* TaRuSi (tantalum ruthenium silicide) [Cmcm]: BLYP computed energy gap 0.00 eV; vs experiment: TaRuSi (oI36, Ima2): band gap = 0 eV (a metal, no gap)
* AgAlO2 (silver aluminum oxide) [P63/mmc]: LDA (VWN) computed energy gap 1.50 eV; vs experiment: AgAlO2 (Pna21): band gap = 2.95 eV (powder)
* Ta2WVC2 [Pm]: LAK computed energy gap 0.00 eV
* zinc-blende InN, +1% uniaxial deformation along [110]: HSEsol computed energy gap 0.36 eV; vs experiment: unstrained InN (zincblende, F-43m): band gap = 0.61 eV (direct)
* ScInS3 [P21/m], +1.5% uniaxial strain along [010]: HSE06+D3 computed energy gap 2.82 eV
* KGaF4 (potassium gallium fluoride) [P4/mmm]: hybrid DFT (HSE06) computed energy gap 7.58 eV
* In5GaS8 (indium gallium sulfide) [I-4], +1% uniaxial deformation along [110]: hybrid DFT (HSE06) computed energy gap 0.00 eV
* Sb2Se2Te [R3m]: LC-ωPBE computed energy gap 4.47 eV
* zinc-blende MgSe [F-43m], +0.75% biaxial strain in the (111) plane: GW (G0W0 from HSE06) computed energy gap 4.53 eV; vs experiment: unstrained MgSe (zinc blende, F-43m): band gap = 4.05 eV (300 K)
* Ga2B3As3Sb2 [Imm2], P = 16 GPa: hybrid DFT (HSE06) computed energy gap 0.00 eV
* CdBi2PbO6 [R3]: BLYP computed energy gap 1.39 eV
* MgB2GeO6 [R-3]: DFT (LDA) computed energy gap 4.57 eV
* PtBiTe (platinum bismuth telluride) [Pmn21], +0.8% uniaxial deformation along [001]: MVS computed energy gap 0.00 eV; vs experiment: unstrained PtBiTe (pyrite type): band gap = 0 eV (a metal, no gap)
* KAlSe2 (potassium aluminum selenide) [I-42d]: hybrid DFT (HSE06) computed energy gap 3.70 eV
* TeS2 [C2], P = 3 GPa: r2SCAN+rVV10 computed energy gap 0.99 eV
* ScAlN2 (scandium aluminum nitride) [P4/mmm], P = 6 GPa: LMBJ computed energy gap 1.68 eV
* fluorite-type PtAl2 [Fm-3m], -1.2% uniaxial deformation along [001]: DFT (r2SCAN) computed energy gap 0.00 eV; vs experiment: unstrained PtAl2 (Fm-3m): band gap = 0 eV (a metal, no gap)
* YHBrI [P63mc], P = 3 GPa: DD-PBE0 computed energy gap 4.25 eV
* In2Ga3P2As3 [Imm2], biaxial ε_∥ = -2%, (001) plane: v2-sregTM computed energy gap 0.69 eV
* LaBiO2Br2 [P4mm]: AM05 computed energy gap 2.06 eV
* BaNiSn3 intermetallic [I4mm]: hybrid DFT (HSE06) computed energy gap 0.00 eV
* WTiSi3C5 [P3m1], -0.8% uniaxial deformation along [11-20]: r2SCAN+D3(BJ)-ATM+SOC computed energy gap 0.00 eV
* 4H-SiC, biaxial ε_∥ = -1.5%, (10-10) plane: DFT (PBEsol) computed energy gap 2.05 eV; vs experiment: unstrained SiC (4H, P63mc): band gap = 3.3 eV (approximate)
* CaGeN [P4/nmm], uniaxially strained by +3% along [001], zero transverse strain: hybrid DFT (HSE06) computed energy gap 0.00 eV